Calculated properties

formula & space group & system & functional & result & measured \\
\hline
PbSrTe2 & P4/mmm & on the lattice of CaPbTe2 & SG4 & elastic constant C33 136.0 GPa; elastic constant C44 8.58 GPa; Poisson's ratio (Hill average) 0.309 & - \\
GaB4N3P2 & R3m & - & HSE & computed band gap 1.28 eV & - \\
NiRh2Sr2 & Immm & - & vdW-DF3-opt2 & computed band gap 0.00 eV & - \\
tetragonal SrTiO3 & I4/mcm & +1.5% biaxial strain in the (110) plane & r²SCAN & volume 12.2 Å³/atom & unstrained SrTiO3 (I4/mcm): volume = 11.84 Å³/atom (diffraction) \\
GaNi3Co4 & I4/mmm & +0.5% biaxial strain in the (001) plane & PET-OMat-S (machine-learned potential) & energy relative to the unstrained cell 0.413 meV/atom; mean in-plane stress, positive in tension 1.167 GPa & - \\
PdSr2H4 & I4/mmm & - & HSE & computed smallest direct gap 1.895 eV & - \\
Zr2Sn3SSe9 & P3m1 & +3% uniaxial strain along [11-20] & HSEsol & computed band gap 0.81 eV & - \\
Co2Fe7 & P-3m1 & +1.5% biaxial strain in the (0001) plane & optPBE-vdW & density of states within about 0.2 eV of the Fermi level 0.530 states/eV per atom; spin polarisation near the Fermi level -13.53 %; largest spin moment on one atom 2.619 μB; energy relative to the unstrained cell 5.689 meV/atom; mean in-plane stress, positive in tension 5.380 GPa & - \\